a Pourbaix diagram (r²SCAN, with tabulated energies of ions and oxides) run on 3R-ScCuO2, pH: 7 finished: driving force to decompose in water at pH 7 and 1.23 V = 0.15 eV per atom, share of its atoms other than O and H that dissolve or leave as gas at pH 7 and 1.23 V = 0.00 %, volume of the solids with oxygen that it turns into at pH 7 and 1.23 V, over its own = 1.0
a Pourbaix diagram (r²SCAN, with tabulated energies of ions and oxides) run on A15 V3Ge in Pm-3n, pH: 7 finished: driving force to decompose in water at pH 7 and 1.23 V = 6.73 eV per atom, share of its atoms other than O and H that dissolve or leave as gas at pH 7 and 1.23 V = 100 %, volume of the solids with oxygen that it turns into at pH 7 and 1.23 V, over its own = 0.0